hexagonal BaCdOSe [P6₃mc], +0.75% (0001) biaxial strain by DFT-LDA → calculated smallest direct gap 1.534 eV
rhombohedral Y₃InS₆ [R3] by evGW@r2SCAN → calculated smallest direct gap 3.789 eV
luzonite (Cu₃AsS₄), +3% strain along the [100] axis, no transverse cell relaxation by HSE03 (remark: doubtful) → calculated smallest direct gap 0.936 eV; vs experiment: unstrained Cu3AsS4 (I-42m): band gap 1.2 eV
monoclinic Rb₂KTlCl₄ [P2/m] by DFT (PBEsol) → calculated smallest direct gap 3.995 eV
tetragonal ordered Mg₀.₂₅Zn₀.₇₅O [I4̄2m], ε_[100] = +1%, uniaxial by GW (G0W0@HSE06) → calculated smallest direct gap 3.793 eV; vs experiment: Mg0.25Zn0.75O (alloy, wurtzite, P63mc): band gap 3.8 eV (film, 300 K, optical absorption)
Sn2Ge2STe3 [R3m] by LC-ωPBE → calculated smallest direct gap 4.995 eV
AgGaP2Se5S [P1] by BEEF-vdW → calculated smallest direct gap 0.757 eV
rhombohedral CsLuTe₂ [R3̄m] by HSE12s → calculated smallest direct gap 2.625 eV
orthorhombic Cs₂PbO₃ [Cmc2₁] by r2SCAN+rVV10+SOC (remark: doubtful) → calculated smallest direct gap 2.139 eV
chalcopyrite AgFeSe₂ by HSEsol → calculated smallest direct gap 1.721 eV, largest atomic spin magnetic moment 3.743 Bohr magnetons
trigonal CaCd₂As₂ [P3̄m1] by HSEsol → calculated smallest direct gap 0.886 eV
monoclinic NaLiSrBr₄ [Cm], under 3 GPa by DD-RSH-CAM → calculated smallest direct gap 7.368 eV
monoclinic Li₂BiSbO₄ [P2/m] by HISS+SOC → calculated smallest direct gap 2.235 eV
In2Ga2PAs3 [P3m1], at 4 GPa by HSE06 hybrid DFT → calculated smallest direct gap 0.744 eV
monoclinic Al₄NPAs₂ [Pm], keeping the Ga₄NPAs₂ lattice by HSE06 hybrid DFT → calculated smallest direct gap 0.387 eV
rhombohedral Pb₃GeO₈ [R3̄], keeping the Sn₃GeO₈ lattice by HISS+SOC → calculated smallest direct gap 2.353 eV
rhombohedral Cd₃Zn₄Te₇ [R3m] by mBEEF → calculated smallest direct gap 1.219 eV
orthorhombic Ga₃AlPAs₃ [Pmm2], +1.5% (001) biaxial strain by DFT (PBEsol) → calculated smallest direct gap 0.792 eV
orthorhombic silicon diselenide, under 1 GPa by PBEsol+D3(BJ) → calculated smallest direct gap 1.775 eV
rhombohedral ordered Ga₀.₄Al₀.₆N [R3m] by r2SCAN+D3(BJ)-ATM → calculated smallest direct gap 3.394 eV; vs experiment: Ga0.4Al0.6N (alloy, P63mc): band gap 5.0 eV (film, 10 K, band-edge photoluminescence peak)
tetragonal Ca₄BiTe₂Cl [I4/mmm] by AK13 → calculated smallest direct gap 2.091 eV
monoclinic Zn₃CdO₂S₂ [C2], +2% (001) biaxial strain by HSE03 → calculated smallest direct gap 1.852 eV, elastic strain energy 4.679 meV/atom, ⟨σ_∥⟩ (tension positive) 2.251 GPa
chalcopyrite lithium indium sulfide by EV93 → calculated smallest direct gap 2.889 eV; vs experiment: LiInS2 (Pna21): band gap 3.56 eV (295 K, optical transmittance)
orthorhombic Al₃GaP₂As₂ [Amm2], ε_[100] = +1.6%, uniaxial by r2SCAN-L → calculated smallest direct gap 1.554 eV
GeBiF5 [C2/c] by HSE06 hybrid DFT → calculated smallest direct gap 4.049 eV
monoclinic CsHF [C2/m], ε_[100] = -0.75%, uniaxial by DFT-LDA (remark: doubtful: it relaxed to a cell whose proportions differ from the given one's by over 8%) → calculated smallest direct gap 5.967 eV
rhombohedral ordered CdS₀.₂Te₀.₈ [R3m] by MS-B86bl → calculated smallest direct gap 0.552 eV
Li2BaGeSe2S2 [Fmm2], on the lattice of Li2PbGeSe2S2 by GW (G0W0@PBEsol) → calculated smallest direct gap 3.007 eV
orthorhombic CdSO₄ (cadmium sulphate) [Cmcm], keeping the MgSO₄ lattice by DFT (PBEsol) → calculated smallest direct gap 4.258 eV
monoclinic Sc₂CuAgSe₄ [Cm], under 1.5 GPa by DFT-LDA → calculated smallest direct gap 0.665 eV
trigonal CsLiZrF₆ [P312] by DFT (PBEsol) → calculated smallest direct gap 7.040 eV
rhombohedral MgZnSSe [R3m], under 1 GPa by HISS → calculated smallest direct gap 3.238 eV